| Crystal | Symmetry | System | Theory | Remark | Volume [Å³ per atom] | expt. |
|---|---|---|---|---|---|---|
| strontium stannate | Cmcm | - | GGA-PBEsol | - | 13 | SrSnO3 (Pnma): volume = 13.07 Å³/atom (diffraction) |
| Mg<sub>2</sub>Sc<sub>2</sub>Au<sub>2</sub>AgZn | P-4m2 | - | mBEEF | - | 18 | - |
| Y<sub>2</sub>HfTi<sub>3</sub>Ir<sub>4</sub> | C222 | -1.6% strain applied along the [100] axis | r2SCAN+SOC | - | 20 | - |
| AgTlTe | Pnma | - | PET-OMat-S (machine-learned potential) | - | 29 | volume = 27.63 Å³/atom (diffraction) |
| LaAgO | P4/nmm | - | r²SCAN | - | 21 | - |
| NiCu<sub>2</sub> | P-62m | - | r²SCAN | - | 11 | - |
| MoRu<sub>2</sub>Ni | P-6m2 | at p = 3 GPa | r²SCAN | - | 13 | - |
| InAl<sub>4</sub>P<sub>5</sub> | I-4 | - | HISS+SOC | - | 21 | - |
| YNbSe<sub>4</sub> | C2/c | (010)-plane biaxial strain: -2% | PET-MAD-S 1.6 (machine-learned potential) | - | 24 | - |
| Ag2CdSnSe4 | I-42m | +4.5% biaxial strain in the (110) plane | PET-OMat-S (machine-learned potential) | - | 30 | - |
| Be<sub>4</sub>IrGa | F-43m | - | MS2 | - | 10 | - |
| niobium monoxide | Pm-3m | +0.5% strain applied along the [111] axis | HSE | - | 12 | unstrained NbO (Pm-3m): volume = 12.44 Å³/atom (diffraction) |
| CaAu3Ga2 | Cmmm | - | HSE | - | 20 | - |
| PbMg<sub>3</sub>SeTe<sub>3</sub> | Pmm2 | - | r²SCAN | doubtful: two programs disagree under PBEsol | 35 | - |
| In<sub>3</sub>Al<sub>4</sub>P<sub>4</sub>As<sub>3</sub> | R3m | at p = 4 GPa | HSE | - | 23 | - |
| SiGe | P6<sub>3</sub>mc | (10-10)-plane biaxial strain: -0.5% | revTPSS | - | 21 | - |
| YTeBr | Pmmn | (001)-plane biaxial strain: +2% | rVV10 | - | 36 | - |
| HfPt2Au | P4/mmm | - | HSE | - | 17 | - |
| beryllium telluride | F-43m | - | AFQMC | - | 22 | - |
| Cd<sub>3</sub>ZnSTe<sub>3</sub> | R3m | (11-20)-plane biaxial strain: -1.5% | Stillinger-Weber (force field) | - | 30 | - |
| MgCdZn<sub>2</sub>Te<sub>2</sub>S<sub>2</sub> | P2 | - | LDA | - | 25 | - |
| In2CuGa3O6 | C2/m | +1.5% biaxial strain in the (001) plane | GGA-PBEsol | - | 12 | - |
| Ag<sub>3</sub>AuSn<sub>2</sub> | P-3m1 | - | GGA-PBEsol | - | 19 | - |
| BaCa2Br6 | P-31m | +2.4% uniaxial strain along [0001] | LDA | - | 34 | - |
| Ba<sub>3</sub>ZnN<sub>2</sub>O | P4/mmm | - | SevenNet-0 (machine-learned potential) | - | 23 | - |
| Hg<sub>3</sub>STe<sub>2</sub> | Cc | - | GGA-PBEsol | - | 31 | - |
| Hg3Zn2Al | Cmmm | - | r²SCAN | - | 20 | - |
| MgPt<sub>2</sub>Cd | I4/mmm | - | optB88-vdW | - | 17 | - |
| YAlI<sub>4</sub> | C2/m | - | r2SCAN+rVV10 | - | 40 | - |
| Sr<sub>5</sub>N<sub>2</sub>S<sub>2</sub> | C2/m | - | HSE | - | 25 | - |
| Ta2WMo | P4/mmm | - | r²SCAN | - | 17 | - |
| SnGeO<sub>4</sub> | Cmmm | - | r²SCAN | - | 11 | - |